DFT results

Within r²SCAN, cubic NbVW2 (space group Fm-3m, cubic) is found to have a volume of 16 Å³ per atom.
trigonal InGa5As6 (space group P31m, trigonal) (ε = +3% along [11-20], all other strain components zero) was studied in HSE, where its calculated smallest direct gap equals 0.716 eV, its energy relative to the unstrained cell equals 8.410 meV/atom and its uniaxial stress, positive in tension equals 3.688 GPa.
Within GGA-PBEsol, AgAu5In2 (space group I4/mmm) is found to have a bulk modulus of 134 GPa.
wurtzite BeTe (space group P63mc) (at 4 GPa) was studied in r²SCAN, where its lattice constant a equals 3.909 Å, its lattice constant c equals 6.465 Å, its density equals 5.305 g/cm³, its mean distance to the nearest neighbour equals 2.401 Å, its shortest distance from Be to its first shell of neighbours equals 2.401 Å and its longest distance from Be to its first shell of neighbours equals 2.411 Å. When BeTe (zincblende, F-43m) at ambient pressure is measured, the density is 5.09 g/cm³ (calculated density).
orthorhombic Sc5InN6 (space group Pmmm, orthorhombic) was studied in r²SCAN, where its calculated band gap equals 0.8 eV.
tetragonal WAu2Ag (space group P4/mmm, tetragonal) was studied in HSE, where its calculated band gap equals 0.0 eV.
Within HSE12, tetragonal MgCuZn2 (space group I4/mmm, tetragonal) is found to have a volume of 15 Å³ per atom.
Within GGA-PBEsol, monoclinic Sr4SnGeO8 (space group C2/m, monoclinic) is found to have a density of 5.783 g/cm³, a mean distance to the nearest neighbour of 2.081 Å, a lattice constant a of 12.42 Å, a lattice constant b of 5.567 Å, a lattice constant c of 5.564 Å and a β of the conventional cell of 90.00 °.
InGaZnO4 (space group R3m) was studied in GW (G0W0@r2SCAN), where its calculated smallest direct gap equals 3.111 eV. When InGaZnO4 (R-3m) is measured, the band gap is 3.5 eV (single crystal).
rhombohedral Be2Zn3Se5 (space group R3m, rhombohedral) was studied in LDA, where its volume equals 20 Å³ per atom.
Within HSE, orthorhombic SrCaF4 (space group Cmmm, orthorhombic) is found to have a calculated band gap of 8.6 eV.
Within GGA-PBEsol, rhombohedral Mo2N (space group R-3m, rhombohedral) (remark: without LO-TO splitting) is found to have a top optical phonon of 635 cm⁻¹.
Within r²SCAN, monoclinic Ba2V3O9 (space group P21, monoclinic) (+0.75% uniaxial strain parallel to [001]) is found to have a volume of 15 Å³ per atom. Measurements on unstrained Ba2V3O9 (P21) find a volume of 14.70 Å³/atom (diffraction).
Sc2C (space group R-3m) was studied in r²SCAN, where its volume equals 18 Å³ per atom.
Within HSE, monoclinic Pb3ZnSTe2Se (space group Pm, monoclinic) is found to have a volume of 31 Å³ per atom.
Within HSE, monoclinic Cu2CdSiSe2Te2 (space group C2, monoclinic) is found to have a mean distance from Cu to its 4 nearest neighbours of 2.523 Å.
Rh3Cd (space group P63/mmc) was studied in r²SCAN, where its density equals 11.66 g/cm³, its mean distance to the nearest neighbour equals 2.715 Å, its lattice constant a equals 5.531 Å, its lattice constant c equals 4.529 Å and its mean distance from the Cd site to its 12 nearest neighbours equals 2.779 Å.
Within r2SCAN+D3(BJ), InAl3AsSb3 (space group Pm) is found to have a mean electron mass of 0.12 electron masses.
Pt3Cu (space group I4/mmm) was studied in r²SCAN, where its calculated band gap equals 0.0 eV.
Within r²SCAN, tetragonal Sc6ZnGeN8 (space group P-42m, tetragonal) is found to have a lowest optical phonon at the zone centre (negative if imaginary) of 120.6 cm⁻¹, a mean lattice thermal conductivity at 300 K of 15.73 W/(m K), a lattice thermal conductivity across the c axis at 300 K of 16.70 W/(m K), a lattice thermal conductivity along the c axis at 300 K of 13.78 W/(m K) and a mean lattice thermal conductivity at 300 K with a single isotope of each element of 15.99 W/(m K).
Within PET-OMAD-S (machine-learned potential), WAgGa2 (space group P4/mmm) is found to have a lowest optical phonon at the zone centre (negative if imaginary) of -27.51 cm⁻¹.
trigonal Ba3Au2Cd2As4 (space group P-3m1, trigonal) was studied in MACE-MPA-0 (machine-learned potential), where its energy of formation equals -0.8 eV per atom.
Sc3Pd2Ru (space group P4/mmm) was studied in r²SCAN, where its energy of formation equals -0.9 eV per atom.
Within GGA-PBEsol, monoclinic YScAl2N4 (space group C2/m, monoclinic) (biaxially strained by +3% in the (001) plane) is found to have a volume of 11 Å³ per atom.
Within r2SCAN+SOC, monoclinic Nb6Pt3CuNi2 (space group C2/m, monoclinic) (10 GPa) is found to have a volume of 15 Å³ per atom.
Within PET-OMat-S (machine-learned potential), orthorhombic AgBSSe (space group I212121, orthorhombic) is found to have an energy of formation of -0.2 eV per atom.
Within LDA, trigonal LiHf2N3 (space group P-3m1, trigonal) is found to have a mean electron mass of 0.60 electron masses.
Ca2V2O7 (space group P-1) (+3% uniaxial strain along [010]) was studied in Hartree-Fock, where its calculated band gap equals 13.4 eV. Measurements on unstrained Ca2V2O7 (P-1) find a band gap of 2.67 eV (powder, UV-visible absorption edge).
Within GGA-PBEsol, tetragonal SrInAlTe4 (space group P4/nbm, tetragonal) is found to have a volume of 34 Å³ per atom.
Within GGA-PBEsol, rhombohedral Al4GaN5 (space group R-3m, rhombohedral) (remark: doubtful) is found to have a hole mass (harmonic mean over directions) of 0.939 m_e.
cubic La3AlO (space group Pm-3m, cubic) (sheared by +1.12% between the [110] and [001] axes) was studied in GGA-PBEsol, where its resistivity at 300 K equals 20 μΩ cm.
Within r²SCAN, orthorhombic Ca4SeTe3 (space group Cmmm, orthorhombic) (-1.5% uniaxial strain parallel to [010]) is found to have an energy relative to the unstrained cell of 2.094 meV/atom and a uniaxial stress, positive in tension of -1.491 GPa.